DFT results

formula, symmetry, system, functional, remark, result, experiment
Ag2AuVS4(1 0 0) surface, "I-42m, #121", 11.1 Å thick layer, HSEsol+SOC, -, calculated lowest direct bandgap 1.145 eV, -
ZrSn3Se8, P2/m, "sheet, 1 layer", DFT (LDA), -, ionization energy 6.4 eV, -
cubic Laves phase ScIr2, -, "hafnium substitutional on scandium, substituted fraction x = 1/8", DFT-PBEsol, "doubtful: the average over energy may be far from the value at the Fermi level itself, and can even change the other way", mean density of states in a window of roughly ±0.4 eV centred on E_F 0.785 states/eV per atom, -
SnGe11, "P-4m2, #115", "neutral germanium vacancy (site 4 of 6), simulation box of 24 atoms", DFT-HSE06, -, calculated ε(lowest unoccupied) − ε(highest occupied) 0.000 eV, -
Ti3Ru2(1 0 1) surface, "P4/mmm, #123", 6.0 Å thick layer, DFT-HSE06, -, calculated E_g 0.0 eV, -
RbCdSbBr5Cl, P1, -, DD-r²SCANH, -, calculated E_g 4.8 eV, -
CaPd3Au2, "P6/mmm, #191", "lanthanum substitutional on calcium, substituted fraction x = 1/6", DFT-HSE06, -, mean density of states in a window of roughly ±0.4 eV centred on E_F 0.331 states/eV per atom, -
Sc3GaN, "Pm-3m, #221", "neutral nitrogen-on-gallium antisite defect, 35 atoms per supercell, pure elements as reference", DFT-HSE06, doubtful: it includes the strain energy of another functional's geometry, formation energy 2.1 eV, -
AcOBr(1 0 1) surface, "P4/nmm, #129", 11.1 Å thick layer, DFT-HSE06, -, electron affinity (EA) 1.0 eV, -
cristobalite-type GeO2, "P41212, #92", "lead substitutional on germanium, substituted fraction x = 1/8", DFT-HSE06, -, substitutional energy 3.8 eV, -
ScTa2Ru, "Immm, #71", -, DFT-r2SCAN, -, heat of formation -0.3 eV atom⁻¹, -
NpO2F2, "R-3m, #166", "atomically thin sheet, 2-layer slab", HISS, -, calculated E_g 5.4 eV, -
frankdicksonite (BaF2), -, -, DFT-HSE06, -, polycrystalline shear modulus in the Voigt-Reuss-Hill approximation 25.65 GPa; isotropic Young's modulus in the Voigt–Reuss–Hill (VRH) scheme 67.00 GPa; stiffness matrix element C11 92.42 GPa; stiffness matrix element C12 40.11 GPa; stiffness matrix element C44 25.32 GPa; ν (Hill average) 0.306, "shear modulus 25.5 GPa (298 K, ultrasonic pulse superposition), Young's modulus 65.8 GPa, C11 91.99 GPa (single crystal, 298 K), C12 40 GPa (CaF2 type, single crystal, 298 K), C44 24.95 GPa (CaF2 type, single crystal, 295 K), Poisson's ratio 0.31 (fluorite)"
Ag4Zn5, "I4/mmm, #139", "gold substitutional on zinc (next to 4 Ag and 8 Zn), substituted fraction x = 1/15", AM05, doubtful, mean density of states in a window of roughly ±0.4 eV centred on E_F 0.252 states/eV per atom, -
Zr3Ta5C8, "Cm, #8", "neutral oxygen in an interstitial position, simulation box of 48 atoms", DFT-r2SCAN, -, mean density of states in a window of roughly ±0.4 eV centred on E_F 0.256 states/eV per atom, -
Ti3Ru8Al5, "I4mm, #107", -, DFT-r2SCAN, -, mean density of states in a window of roughly ±0.4 eV centred on E_F 0.644 states/eV per atom, -
Sc5PtNi4(1 1 0) surface, "P4/mmm, #123", 8.9 Å thick layer, r²SCAN+rVV10, -, work function φ 3.6 eV, -
Na2Te2AsPO10, "P1, #1", -, LC-ωPBE, -, calculated E_g 10.1 eV, -
Ti5NbC2N4, P3m1, "neutral N vacancy (site 2 of 4), 48-atom cell, from the pure elements", DFT-HSE06, doubtful: it includes the strain energy of another functional's geometry, formation energy 1.8 eV, -
Hf4IrAs(1 0 1) surface, "P4/mcc, #124", 4.2 Å thick layer, DFT-HSE06, doubtful: it includes the strain energy of another functional's geometry, surface energy σ 1.8 J/m², -
Ca5Ag, "C2/m, #12", -, DFT-PBEsol, -, mean density of states in a window of roughly ±0.2 eV centred on E_F 1.105 states/eV per atom; polycrystalline shear modulus in the Voigt-Reuss-Hill approximation 9.40 GPa; isotropic Young's modulus in the Voigt–Reuss–Hill (VRH) scheme 24.51 GPa; ν (Hill average) 0.304; v_L (polycrystal) 3.708 km/s; polycrystalline transverse sound velocity 1.968 km/s, -
MoNiAs, P-62m, "P substituting for As (3-fold site), 1 in 9", PET-MAD-S 1.6 (machine-learned potential), -, substitutional energy -1.1 eV, -
HfTa3C2, P63/mmc, "neutral H interstitial, 48-atom cell, from the pure elements", DFT-PBEsol, -, formation energy -0.9 eV, -
HfZr3S6, "C2/m, #12", -, DFT-PBEsol, -, frequency of the lowest Γ-point optical mode (negative values denote imaginary frequencies) 99.05 cm-1, -
SnGe4C(0 1 0) surface, "Cm, #8", 5.7 Å thick layer, DFT-HSE06, "doubtful: the run may have ended in a false, metastable or unconverged electronic or spin state", work function φ 4.8 eV, -
CrAu8Ag2, "P-1, #2", -, DFT-r2SCAN, not the ground state, mean density of states in a window of roughly ±0.4 eV centred on E_F 0.315 states/eV per atom; spin polarisation near the Fermi level 14.23 %; largest atomic spin magnetic moment 3.889 μB, -
palladosilicide (Pd2Si), -, "manganese substitutional on silicon (site 1 of 2), with 5.56% manganese", DFT-PBEsol, -, mean density of states in a window of roughly ±0.4 eV centred on E_F 0.276 states/eV per atom; spin polarisation near the Fermi level 6.62 %; total spin magnetic moment of the cell 4.551 μB; largest atomic spin magnetic moment 3.918 μB, -
La2LuScO6, "P-6m2, #187", -, DFT-PBEsol, -, stiffness matrix element C13 99.89 GPa; stiffness matrix element C33 204.0 GPa; stiffness matrix element C44 71.88 GPa; ν (Hill average) 0.314; v_L (polycrystal) 5.899 km/s; polycrystalline transverse sound velocity 3.070 km/s, -
Rh2CoAl4, P4/mmm, "neutral Al vacancy, 28-atom cell", HSE12, -, mean density of states in a window of roughly ±0.4 eV centred on E_F 0.205 states/eV per atom, -
SrIrBN(1 0 0) surface, "P4/nmm, #129", 9.4 Å thick layer, DFT-HSE06, -, mean density of states in a window of roughly ±0.2 eV centred on E_F 0.279 states/eV per atom, -
TiWO3, C2/m, "(100) surface, 20.8 Å film", DFT-r2SCAN, -, mean density of states in a window of roughly ±0.2 eV centred on E_F 0.507 states/eV per atom, -
PbHg3Te4, "P-43m, #215", "antimony substitutional on lead, substituted fraction x = 1/4", SG4, -, calculated ε(lowest unoccupied) − ε(highest occupied) 0.000 eV, -